First-principles data

L12 Pt3Cd by PBEsol -> DOS within ~0.2 eV of EF 0.981 states/eV per atom
rhombohedral MgHgS2 (space group R3m), Cl_{S} defect (next to 1 Hg and 3 Mg), 1-in-14 replacement by PET-OMat-S (machine-learned potential) -> substitution energy E_sub -0.52 eV
rhombohedral SrAg2Ga (space group R-3m) by optB88-vdW (remark: doubtful) -> DOS within ~0.4 eV of EF 0.462 states/eV per atom
cubic aluminium (space group Fm-3m) by PBEsol -> atomic volume 16.2 Å3/atom; vs experiment: volume = 16.60 Å³/atom (diffraction)
orthorhombic PtSi (space group Pnma), (010) surface, 7.3 Å film by PBE -> work function φ 4.87 eV; vs experiment: PtSi (Pnma): work function = 4.97 eV
tetragonal Pt2Cu2TeS3 (space group I4/mmm) by SevenNet-l3i5 (machine-learned potential) -> atomic volume 17.0 Å3/atom
monoclinic Mg3ZnO4 (space group C2/m), neutral V_{Mg} defect (site 2 of 2), periodic cell with 32 atoms by PBEsol -> total magnetic moment per cell 1.966 μ_B, largest local magnetic moment (spin contribution) 0.172 μ_B
tetragonal MgZn4O5(110) surface (space group I4/mmm), 8.5 Å thin film by rigid-ion Morse (force field) -> specific surface energy 1.03 J m-2